Computed values

formula, space group, case, method, remark, result, experiment
Mg5La2Y, I4/mmm, -, GGA-PBEsol, -, volume per atom 26.9 Å³/atom, -
trigonal SrAl2H2, No. 164, -, GGA-PBEsol, -, cell parameter a 4.505 Å; c-axis length 4.541 Å; density 2.987 g cm⁻³; avg. NN distance rNN 1.909 Å; minimum distance between any two atoms 1.729 Å, "a = 4.528, c = 4.721 Å"
In3B2P2As3, Imm2, -, HSE, -, calculated band-gap energy 0.28 eV, -
tetragonal FeIr4ZnGa2, No. 123, "neutral vacancy on the Zn sublattice, 32-atom cell", r²SCAN, -, average nearest-neighbor outward relaxation at the defect site -0.001 Å; largest atomic shift in the host crystal 0.060 Å, -
cubic LiLuPdGe, No. 216, "Zr on the Lu site, 1 in 8", optB88-vdW, doubtful: it includes the strain energy of another functional's geometry, substitution energy 0.77 eV, -
hexagonal WSi2, P6222, "Ba substituting for W, 1 in 9", r²SCAN, -, cell parameter a 4.726 Å; c-axis length 6.690 Å; average distance from the impurity site to the 10 nearest atoms 2.832 Å; volumetric strain based on volume per atom 7.566 %, -
CuGa2S3Br, P1, -, r²SCAN, -, volume per atom 21.6 Å³/atom, -
tetragonal HfTiSi, No. 129, -, r²SCAN, -, formation energy from the elements -0.78 eV/atom, -
rhombohedral PtPdAgB, No. 160, "neutral vacancy on the Pt sublattice, 28-atom cell", r²SCAN, -, DOS within ~0.4 eV of EF 0.225 states/eV per atom, -
rhombohedral CsAcSSe, No. 160, "(11-20)-oriented surface, 4.5 Å film", r²SCAN, -, surface energy 0.47 J m-2, -
Zr6C3N2, C2/m, "(110) surface, 4.7 Å film", r²SCAN, -, surface energy 2.55 J m-2, -
monoclinic Pb3S2Te, No. 15, "(010)-oriented surface, 19.5 Å film", GGA-PBEsol, -, electron affinity 4.33 eV, -
tetragonal NdSeF, No. 129, "(100)-oriented surface, 4.0 Å film", HSE, -, net spin moment 1.00 Bohr magnetons per atom, -
Ca2PtAu, P4/mmm, -, r2SCAN+SOC, -, formation energy from the elements -0.85 eV/atom, -
monoclinic Ba3PdPt2Mn3Ga3, No. 8, -, HSE12s, -, net spin moment 1.07 Bohr magnetons per atom, -
monoclinic Mo5S7SeTe2, No. 8, -, r2SCAN+D3(BJ), -, cell parameter a 13.12 Å; unit cell dimension b 3.255 Å; c-axis length 14.70 Å; density 5.812 g cm⁻³; avg. NN distance rNN 2.444 Å; interaxial angle β in the conventional cell 109.1 °, -